DFT results

- cubic Mg<sub>4</sub>SSe<sub>3</sub> (space group Pm-3m, no. 221), [001] axis strained uniaxially by -1%: PET-OMat-S (machine-learned potential) V/N 20.1 Å3/atom
- L12 Fe<sub>3</sub>Pt, (110)-plane biaxial strain: -1.2%: MEAM (force field) V/N 12.5 Å3/atom [experimental value: unstrained Fe3Pt (Pm-3m): volume 14.49 Å³/atom (diffraction)]
- In3Al3P2Sb4 (space group P3m1), at 6 GPa: r2SCAN V/N 26.6 Å3/atom
- Cs2Li3At5 (space group C2/m): PBEsol V/N 40.2 Å3/atom
- triclinic LaTeO<sub>3</sub>F (space group P-1, no. 2), [100] axis strained uniaxially by -0.5%: PBEsol V/N 19.1 Å3/atom
- rock-salt barium telluride, (001)-plane biaxial strain: -0.75%: LDA V/N 39.7 Å3/atom [experimental value: unstrained BaTe (Fm-3m): volume 42.62 Å³/atom (diffraction)]
- tetragonal Li<sub>2</sub>O (lithium oxide) (space group P4<sub>2</sub>/mnm, no. 136): r²SCAN+rVV10 V/N 9.3 Å3/atom [experimental value: Li2O (Fm-3m): volume 8.23 Å³/atom (diffraction)]
- monoclinic Cd<sub>4</sub>SSe<sub>2</sub>Te (space group Cm, no. 8): r2SCAN V/N 29.4 Å3/atom
- tetragonal CsNaLiTaS<sub>4</sub> (space group I-4, no. 82), at 1 GPa: PBEsol V/N 25.9 Å3/atom
- monoclinic AsBr4ISn4 (space group Cm): PET-OMat-S (machine-learned potential) V/N 36.3 Å3/atom
- PtPd2Tl (space group C2/m): HSE12s V/N 16.5 Å3/atom
- tetragonal Lu<sub>2</sub>SiSe (space group P4/mmm, no. 123): PBEsol V/N 21.8 Å3/atom
- trigonal AgAlSe<sub>2</sub> (silver aluminium selenide) (space group P3m1, no. 156): r2SCAN V/N 21.4 Å3/atom [experimental value: AgAlSe2 (I-42d): volume 23.83 Å³/atom (diffraction)]
- Cu2InAlSe4 (space group I-4), -0.75% biaxial strain in the (001) plane: LDA V/N 21.9 Å3/atom
- monoclinic CuAl<sub>5</sub> (space group C2/m, no. 12): LDA V/N 14.9 Å3/atom
- tetragonal La2Rh4NiPtB2 (space group #139): r²SCAN-L V/N 15.6 Å3/atom
- cubic ZrW (space group Fd-3m, no. 227): OFR2 V/N 18.1 Å3/atom
- AlB2-type ZrB2 (space group P6/mmm), -2.4% uniaxial strain along [1-100]: HSE06 V/N 10.0 Å3/atom [experimental value: unstrained ZrB2 (P6/mmm): volume 10.18 Å³/atom (diffraction)]
- rhombohedral BeHgS4Zn2 (space group R3m): r²SCAN+rVV10+SOC V/N 19.4 Å3/atom
- orthorhombic TaVN<sub>2</sub> (space group Pmm2, no. 25): HISS+SOC V/N 9.5 Å3/atom
- ZrOSe (space group P4/nmm): OFR2 V/N 14.7 Å3/atom
- rhombohedral RbBrF<sub>2</sub> (space group R-3m, no. 166), (0001)-plane biaxial strain: -2.25%: r2SCAN V/N 26.6 Å3/atom
- rhombohedral ZnSnBr<sub>6</sub> (space group R-3, no. 148): PBEsol V/N 27.3 Å3/atom
- orthorhombic Ag<sub>4</sub>Al (space group Immm, no. 71), at 10 GPa: AM05 V/N 15.2 Å3/atom
- monoclinic CsHF (space group C2/m, no. 12), at 1.5 GPa: PET-OMat-S (machine-learned potential) V/N 21.4 Å3/atom
- monoclinic ZrTi<sub>2</sub>SSe<sub>5</sub> (space group Cm, no. 8): optB88-vdW V/N 23.3 Å3/atom
- tetragonal Ag<sub>2</sub>CdVTe<sub>4</sub> (space group I-42m, no. 121), [001] axis strained uniaxially by -1.5%: HSE06 V/N 32.3 Å3/atom
- monoclinic Sr<sub>6</sub>S<sub>5</sub>Se (space group C2/m, no. 12), (001)-plane biaxial strain: +0.75%: r²SCAN+D3(BJ)-ATM V/N 28.0 Å3/atom
- orthorhombic TaW<sub>3</sub>Mo<sub>2</sub> (space group Cmm2, no. 35): HISS V/N 15.9 Å3/atom
- rhombohedral Co<sub>2</sub>NiGe<sub>2</sub> (space group R3m, no. 160), at 8 GPa: HSE12 V/N 11.1 Å3/atom
- tetragonal platinum(II) sulfide, (110)-plane biaxial strain: -2.4%: PBEsol V/N 18.2 Å3/atom [experimental value: unstrained PtS (P42/mmc): volume 18.36 Å³/atom (diffraction)]
- monoclinic KNaNb<sub>2</sub>O<sub>6</sub> (KNN) (space group Pm, no. 6): SevenNet-0 (machine-learned potential) (remark: doubtful) V/N 13.4 Å3/atom